Experiment gives MgO (Fm-3m) a formation enthalpy of -601.23 kJ/mol (298 K, combustion calorimetry).
Task: estimate the DFT-PBEsol result for magnesium oxide (MgO).
Answer: E_form -2.77 eV atom⁻¹

Task: estimate the revPBE result for Na2Be4(B2O5)(BO3)2 [P1, triclinic].
Answer: E_form -2.38 eV atom⁻¹

In experiments on YGa2 (P6/mmm), the formation enthalpy is -204.3 kJ/mol (powder, high-temperature direct synthesis calorimetry).
Q: What does RPBE give for YGa2 [P6/mmm, hexagonal]?
A: The E_form is -0.64 eV atom⁻¹.

Task: estimate the HSEsol result for double perovskite Ca2AlNbO6.
Answer: E_form -3.21 eV atom⁻¹